Calculated properties

crystal	space group	case	functional	remark	result	measured
(10-14)-oriented HfTiC$_2$ surface	R-3m, no. 166	-	r2SCAN meta-GGA	on (10−14), with the saddle 0.46 eV below the gas	E$_a$(H$_2$O(g) dissociative adsorption, r2SCAN) 0.00 eV	-
ZrTe2	P-3m1	-	vdW-DF-cx	-	formation energy from the elements -0.89 eV per atom	formation enthalpy = -294.1 kJ/mol, or -1.016 eV/atom (powder, 298.15 K, fluorine combustion calorimetry)
Ho$_4$In$_3$	R-3, no. 148	-	r2SCAN+rVV10	-	elongation of the equilibrium crystal habit 1.01; particle flatness (Wulff model) 1; percentage area of the main crystallographic form in the equilibrium habit 34 %; weighted surface energy γ̄ (Wulff shape) 1.22 J/m^2; E$_f$ of a 5 nm nanoparticle -0.292 eV per atom; particle sphericity from the Wulff construction 0.95	-
CdBeTe2	I-42d	-	r2SCAN+rVV10	-	formation energy from the elements -0.47 eV per atom	-
CrFe$_{15}$P$_{64}$	C2, no. 5	-	r2SCAN meta-GGA	the magnetic order is undecided	total magnetic moment per atom 0.03 Bohr magnetons per atom	-
Ca2Ni3O8	C2/m	-	r2SCAN+rVV10	-	total magnetic moment per atom 0.00 Bohr magnetons per atom	-
VW$_4$Mo$_4$	Fmmm, no. 69	-	r2SCAN meta-GGA	-	formation energy from the elements -0.06 eV per atom	-
BaLaCuS3	Pnma	(301) surface	r2SCAN+rVV10	-	specific surface energy 0.75 J/m^2	-